DFT-HSE06 predicts that SrNb2V2O11 [Cm] has a computed largest Eg near the Fermi energy of 3.739 eV and a computed energy of the lowest unoccupied state relative to the highest occupied state of 3.739 eV. In experiments on SrNb2V2O11 (Cm), the band gap is 2.01 eV (powder, UV-vis diffuse reflectance). DSH gives a Li atom occupying a Si lattice site (site 2 of 2) in kyanite (Al2SiO5) (1 out of 8) (remark: doubtful) a computed largest Eg near the Fermi energy of 4.668 eV. In the lab, undoped Al2SiO5 (kyanite, P-1) shows a band gap of 9.4 eV (300 K, normal-incidence specular reflectance). N12-SX gives a two-dimensional (2D) nanosheet of Bi2Se2Te a computed largest Eg near the Fermi energy of 1.559 eV and a computed energy of the lowest unoccupied state relative to the highest occupied state of 1.559 eV. DFT-HSE06 gives MgNi4O8 [R-3m] a computed largest Eg near the Fermi energy of 1.676 eV, a computed energy of the lowest unoccupied state relative to the highest occupied state of 1.676 eV and a maximum local spin moment of 1.708 Bohr magnetons. DFT-HSE06 predicts that a neutral vacant Ag site in Ba2AgO6I [R-3] (simulation box of 40 atoms) has a computed largest Eg near the Fermi energy of 2.340 eV and a computed energy of the lowest unoccupied state relative to the highest occupied state of 0.000 eV. r²SCAN+D3(BJ) predicts that a neutral vacant Te site (site 1 of 4) in Ga8Te4Se3S [P1] (simulation box of 32 atoms) has a computed largest Eg near the Fermi energy of 0.439 eV and a computed energy of the lowest unoccupied state relative to the highest occupied state of 0.439 eV. vdW-DF3-opt2 gives a neutral vacant In site in InAl3As3Sb [Pm] (simulation box of 32 atoms) a computed largest Eg near the Fermi energy of 0.549 eV and a computed energy of the lowest unoccupied state relative to the highest occupied state of 0.000 eV. DFT-HSE06 gives neutral interstitial Li in PbCd5S3Se3 [Cm] (simulation box of 36 atoms) (remark: doubtful: the k-mesh, or the interpolation on it, may be too coarse) a computed largest Eg near the Fermi energy of 1.482 eV, a total magnetic moment per cell of 1 Bohr magnetons and a maximum local spin moment of 0.036 Bohr magnetons. DFT-r2SCAN gives a neutral Ga vacancy (next to 2 N and 2 P) in Ga3NP2 [Imm2] (30-atom cell) a computed largest Eg near the Fermi energy of 0.543 eV and a computed energy of the lowest unoccupied state relative to the highest occupied state of 0.000 eV. r²SCAN+SOC predicts that Ga3AlAs2Sb2 [Cmm2] has a computed largest Eg near the Fermi energy of 0.294 eV and a computed energy of the lowest unoccupied state relative to the highest occupied state of 0.294 eV. DFT (LDA) predicts that a neutral vacant Te site in CdHgTe2 [P3121] (simulation box of 36 atoms) has a computed largest Eg near the Fermi energy of 0.796 eV and a computed energy of the lowest unoccupied state relative to the highest occupied state of 0.796 eV. AM05 predicts that Bi substituting for Sr in double perovskite Sr2AlTaO6 [Fm-3m] (1 in 8) has a computed largest Eg near the Fermi energy of 2.875 eV and a computed energy of the lowest unoccupied state relative to the highest occupied state of 0.214 eV. DFT-HSE06 gives an As atom occupying a Se lattice site in KCuSe [P63/mmc] (1 out of 8) (remark: doubtful) a computed largest Eg near the Fermi energy of 1.116 eV. DFT-HSE06 gives a Cs atom occupying a Rb lattice site in RbBaBr3 [Pmmn] (1 out of 6) a computed largest Eg near the Fermi energy of 5.310 eV and a computed energy of the lowest unoccupied state relative to the highest occupied state of 5.310 eV. r²SCAN+D3(BJ) gives a Re atom occupying a Cu lattice site (site 1 of 2) in kesterite Cu2ZnGeS4 (1 out of 10) a computed largest Eg near the Fermi energy of 0.432 eV and a computed energy of the lowest unoccupied state relative to the highest occupied state of 0.000 eV. Measurements on undoped Cu2ZnGeS4 (I-4) find a band gap of 2.25 eV (single crystal, spectroscopic ellipsometry at room temperature). DFT-PBEsol gives a Sc atom occupying a Lu lattice site (site 2 of 3) in La2YLu3O9 [P3m1] (1 out of 9) a computed largest Eg near the Fermi energy of 3.808 eV and a computed energy of the lowest unoccupied state relative to the highest occupied state of 3.808 eV. MS1 gives Rb2AsP2 [Fmmm] a computed largest Eg near the Fermi energy of 0.983 eV and a computed energy of the lowest unoccupied state relative to the highest occupied state of 0.983 eV. DFT-HSE06 predicts that a Na atom occupying a Ca lattice site in CaSnO3 [Pnma] (1 out of 8) has a computed largest Eg near the Fermi energy of 3.582 eV, a computed energy of the lowest unoccupied state relative to the highest occupied state of 0.193 eV, a total magnetic moment per cell of 1 Bohr magnetons and a maximum local spin moment of 0.363 Bohr magnetons. In experiments on undoped CaSnO3 (perovskite, Pnma), the optical gap is 4.44 eV. DFT (LDA) gives a Be atom occupying a Zn lattice site (site 1 of 2) in β-ZnP2 [P21/c] (1 out of 8) a computed largest Eg near the Fermi energy of 0.667 eV and a computed energy of the lowest unoccupied state relative to the highest occupied state of 0.667 eV. As measured, undoped ZnP2 (black modification (type 2), P21/c) has a band gap of 1.6 eV (single crystal, 2 K, from D exciton series, E perpendicular to c). r²SCAN+D3(BJ)-ATM+SOC predicts that a Cs atom occupying a K lattice site in KH4F5 [I41/a] (1 out of 4) has a computed largest Eg near the Fermi energy of 8.324 eV and a computed energy of the lowest unoccupied state relative to the highest occupied state of 8.324 eV. DFT-HSE06 predicts that a Ga atom occupying a Sn lattice site (site 1 of 3) in Sn3PtS4Se4 [P3m1] (1 out of 9) (remark: doubtful: the k-mesh, or the interpolation on it, may be too coarse) has a computed largest Eg near the Fermi energy of 0.841 eV. DFT-HSE06 gives In5Ga2AlN8 [P3m1] a computed largest Eg near the Fermi energy of 1.242 eV and a computed energy of the lowest unoccupied state relative to the highest occupied state of 1.242 eV. DD-PBE0 gives Al5As3Sb2 [R3m] a computed largest Eg near the Fermi energy of 1.265 eV and a computed energy of the lowest unoccupied state relative to the highest occupied state of 1.265 eV. CAM-B3LYP predicts that Sn5Ge11 [Pm] (remark: doubtful: the cell isn't fully relaxed) has a computed largest Eg near the Fermi energy of 0.832 eV and a computed energy of the lowest unoccupied state relative to the highest occupied state of 0.832 eV.